How well do first-principles methods describe BaCoS2 (P4/nmm)?

### Lattice constant c
| source | value | notes |
|---|---|---|
| lab | 8.942 Å | diffraction |
| PBEsol | 8.741 Å | calculated |

### Lattice constant a
| source | value | notes |
|---|---|---|
| lab | 4.568 Å | diffraction |
| PBEsol | 4.299 Å | calculated |

### Volume
| source | value | notes |
|---|---|---|
| lab | 23.32 Å³/atom | diffraction |
| PBEsol | 20.2 Å³/atom | calculated |
| PET-OMat-S (machine-learned potential) | 21.82 Å³/atom | calculated |